DFT results

At the GAM level, K2NiPbO4 (P2/m) (spins alternating (001) planes) shows a highest spin magnetic moment among all atomic sites of 1.502 μB.
At the PBE level, Mn2Zr3SiSn3 (P63/mcm) shows a highest spin magnetic moment among all atomic sites of 3.440 μB.
At the HLE16 level, nickel tungstate (P2/c) (moments aligned in the same direction) shows a highest spin magnetic moment among all atomic sites of 1.503 μB. When NiWO4 (P2/c) is measured, the ordered moment is 2.25 μB (single crystal, for Ni, single-crystal neutron diffraction).
At the HSE06 level, NpCuSbO (P4/nmm) shows a highest spin magnetic moment among all atomic sites of 3.533 μB.